[HSE06] orthorhombic copper germanate (remark: not the ground state): calculated widest gap near the Fermi level = 3.375 eV, calculated gap between filled and empty levels = 3.375 eV, largest spin moment on one atom = 0.751 μB [expt.: band gap = 3.5 eV (orthorhombic chain germanate, optical absorption)]
[PET-OMat-S (machine-learned potential)] Sr3ScTa2O9 (No. 164), neutral point defect Sc_Sr (site 1 of 2), 30-atom simulation cell, with respect to the elemental phases: defect formation energy = 3.01 eV
[PET-MAD-S 1.6 (machine-learned potential)] Pt2Pd8Sn (No. 2), neutral point defect Sn_Pt, 33-atom simulation cell, with respect to the elemental phases: defect formation energy = -1.78 eV
[PBEsol] Sr3AlO4F (No. 140), point defect K_Sr (10-fold site), 1 out of 12 (remark: doubtful: the moment doesn't fit the electron count, so bands are partly filled on this k-mesh): net spin moment of the cell = 0.553 μB, largest spin moment on one atom = 0.044 μB